How well do first-principles methods describe kyanite (Al2SiO5)?

Bulk modulus. Calculations give 190 GPa with HSE06, 183.5 GPa with PET-MAD-S 1.6+D3(BJ) (machine-learned potential), 192 GPa with r2SCAN, 195 GPa with r2SCAN+rVV10, 178.7 GPa with PBEsol and 205.7 GPa with rigid-ion Morse (force field). In the lab it is 183 GPa (kyanite, powder, 298 K, isothermal, pressure derivative fixed at 4, X-ray compression), 184 GPa (kyanite, 300 K), 189 GPa (kyanite, isothermal, Birch-Murnaghan fit with pressure derivative 2.4, poorly constrained, synchrotron powder X-ray diffraction) and 193 GPa (kyanite, K' = 4).

Thermal expansion at 300 K. Calculations give 5.6 10⁻⁶/K with fully quasi-harmonic phonons in HSE06 (with r2SCAN's k-mesh correction) and 5.5 10⁻⁶/K with first-order quasi-harmonic phonons in HSE06 (with r2SCAN's k-mesh correction). In the lab it is 9.5 10⁻⁶/K (kyanite, 298 to 1173 K), 9.2 10⁻⁶/K (kyanite), 8.37 10⁻⁶/K (single crystal, 298 to 1073 K, single-crystal X-ray diffraction) and 8.33 10⁻⁶/K (single crystal, 298 to 1073 K, single-crystal XRD of Winter and Ghose).

Band gap. Calculations give 5.53 eV with PBEsol, 7.95 eV with PBE0, 7.72 eV with HSE06, 9.33 eV with GW (G₀W₀@r2SCAN), 8.22 eV with TASK, 7.03 eV with rMGGAC, 5.39 eV with PBE, 8.48 eV with PBE0@PBE, 5.72 eV with revPBE, 7.61 eV with HSEsol, 5.72 eV with LDA, 9.20 eV with GW (G₀W₀@HSE06), 7.65 eV with mBJ and 6.63 eV with r2SCAN. Measurements give 9.4 eV (kyanite, 300 K, normal-incidence specular reflectance).